DFT results

compound  space group  case  experimental value  functional  remark  result
Y2NiZn  -  (110) film, about 10 Å thick  -  BEEF-vdW  -  density of states within about 0.2 eV of the Fermi level 0.781 states/eV per atom
Si (silicon)  P2<sub>1</sub>/m  -  Si (Fd-3m): volume = 20.02 Å³/atom (298 K, diffraction)  r2SCAN  -  volume 20.8 Å³/atom
cesium gallium chloride CsGaCl<sub>3</sub>  P-1  (010) face, thickness t = 13.3 Å  -  HISS+SOC  -  calculated band gap 5.57 eV
LaCo2BP  I4mm  neutral B-on-P antisite, 25-atom cell  -  HSE12s  -  density of states within about 0.4 eV of the Fermi level 0.363 states/eV per atom
Mg<sub>15</sub>CdGe<sub>8</sub>O<sub>32</sub>  R-3m  -  -  HSE06  -  lattice constant a 11.74 Å; lattice constant c 14.32 Å
L21 ScPd<sub>2</sub>In  -  Pt atom occupying a Pd lattice site, substitution level 1/16  -  r2SCAN  -  density of states within about 0.4 eV of the Fermi level 0.487 states/eV per atom
cesium gold sulfide CsAuS  Cmcm  Sb atom occupying a S lattice site, substitution level 1/8  -  HSE06  -  calculated widest gap near the Fermi level 1.378 eV; calculated gap between filled and empty levels 1.180 eV; net spin moment of the cell 1 μB; largest spin moment on one atom 0.306 μB
Hf-Nb-In compound HfNb<sub>3</sub>In<sub>2</sub>  P1  -  -  PBEsol  doubtful: it relaxed to a cell whose proportions differ from the given one's by over 8%  bulk modulus 141 GPa